tetragonal Zr2HfSb2 (#127)
functional: r2SCAN
states at the Fermi level per eV per atom of its element (Hf 5d): 0.80
states at the Fermi level per eV per atom of its element (Zr 4d): 0.54
states at the Fermi level per eV per atom of its element (Sb 5s): 0.009
states at the Fermi level per eV per atom of its element (Sb 5p): 0.073

Ni20Al3B6 (Fm-3m)
functional: r2SCAN
colour CIELAB (L*): 78
colour CIELAB (a*): 0.00
colour CIELAB (b*): 9
colour CIELAB (C*): 9

monoclinic NbTi3O8 (#10)
functional: r²SCAN+U
elastic constant (C46): -1.2 GPa

Mo2Rh6Pt (Fmmm)
functional: r2SCAN
nearest neighbours (Mo–Rh): 2.67 Å
nearest neighbours (Rh–Pt): 2.70 Å

elpasolite LuNaCs2F6
functional: r2SCAN
energy above hull: 0.0 meV/atom
cohesive energy: 4.79 eV/atom
density: 5.32 g/cm³

trigonal V2LuK2RbO8 (#164)
functional: r2SCAN
mean Bader basin volume (Rb): 26.1 Å³
mean Bader basin volume (K): 18.7 Å³
mean Bader basin volume (Lu): 11.8 Å³
mean Bader basin volume (V): 7.5 Å³
mean Bader basin volume (O): 17.2 Å³

BaSrCoO4 (P21/m)
functional: r²SCAN+U
elastic constant (C11): 97.5 GPa
elastic constant (C12): 29.8 GPa
elastic constant (C13): 54.5 GPa
elastic constant (C22): 70.7 GPa
elastic constant (C23): 38.8 GPa
elastic constant (C33): 139 GPa

NiS (P63/m)
functional: HSE06
theoretical band gap: 0.00 eV
measured: NiS (hexagonal NiAs-type, low-temperature phase, P63/mmc): band gap = 0.15 eV (single crystal, optical reflectivity)